Cu2ZrAs2 (space group P-3m1) / HSE06 / wavenumber of the lowest-lying optical phonon at the Brillouin zone centre (negative if imaginary): 86.00 cm⁻¹
FeSi2 (space group Fmmm) / HSE06 / cell volume per atom: 12.3 Å3/atom [experiment: FeSi2 (P4/mmm): volume = 12.47 Å³/atom (diffraction)]
V₂Ba₃O₈ (space group R3̄m, No. 166), -0.75% uniaxial strain along [1-100] / PBEsol / calculated energy band gap: 3.76 eV [experiment: unstrained V2Ba3O8 (rhombohedral, R-3m): optical gap = 4.0 eV (fundamental absorption boundary, optical absorption)]
Ga₂In₂As₃Sb (space group P3m1, No. 156), +1.6% uniaxial strain along [1-100] / GFN1-xTB (tight binding) (remark: without LO-TO splitting) / top zone-centre optical mode: 246 cm⁻¹
ZnCd₃SeTe₃ (space group R3m, No. 160) / r2SCAN-L / CBM effective mass: 0.09 m₀
Ga₄NP₂Sb (space group P4̄m2, No. 115) / HSE06 / wavenumber of the lowest-lying optical phonon at the Brillouin zone centre (negative if imaginary): 57.76 cm⁻¹
SnGeSi₃ (space group R3m, No. 160) / PBEsol / average DOS within approximately ±0.2 eV of the Fermi level: 0.083 states/eV per atom / Hill shear modulus: 41.70 GPa / Hill Young's modulus EH: 104.7 GPa / stiffness matrix element C11: 126.6 GPa / stiffness matrix element C12: 48.18 GPa / stiffness matrix element C13: 34.92 GPa
Ga2B3P5 (space group Imm2) / HSE06 (remark: doubtful: it includes the strain energy of another functional's geometry) / formation energy: -0.32 eV/atom
ZrTi3N4O2 (space group Cm) / HSE06 / calculated density: 4.674 g/cm3 / mean nearest-neighbour (NN) spacing: 1.957 angstrom / lattice constant a: 9.583 angstrom / unit-cell parameter b: 4.063 angstrom / cell length c: 6.436 angstrom / β angle of the conventional unit cell: 113.7 degrees
YPb2BiO6 (space group C2/m) / SevenNet-0 (machine-learned potential) / cell volume per atom: 15.8 Å3/atom
Nb₂CN (space group P6₃/mmc, No. 194) / AM05 / calculated energy band gap: 0.00 eV
CuScS₂ (space group P3m1, No. 156) / HSE06 / calculated smallest valence-to-conduction band gap at the same k-point: 2.756 eV [experiment: smallest direct gap = 2.3 eV (optical absorption)]
Sn₄Au₂Pd (space group R3̄m, No. 166), +3% uniaxial strain along [0001] / HSE06 / wavenumber of the lowest-lying optical phonon at the Brillouin zone centre (negative if imaginary): 28.61 cm⁻¹
VBiSrBaO₆ (space group R3, No. 146) / PET-OMat-S (machine-learned potential) / cell volume per atom: 15.3 Å3/atom
RuMn₅ (space group Cmmm, No. 65) / PBEsol (remark: doubtful) / formation energy: 0.01 eV/atom
Ga₂MnO₄ (space group I4̄, No. 82) / HSE06 / largest normal-mode wavenumber at the simulation cell's Brillouin-zone center: 735.4 cm⁻¹